Cs2V3O8 (P4bm): calculated and measured properties

Volume. Calculations give 18.59 Å³/atom with DFT-r2SCAN and 18.63 Å³/atom with r2SCAN+U. In the lab it is 18.47 Å³/atom (294 K, diffraction).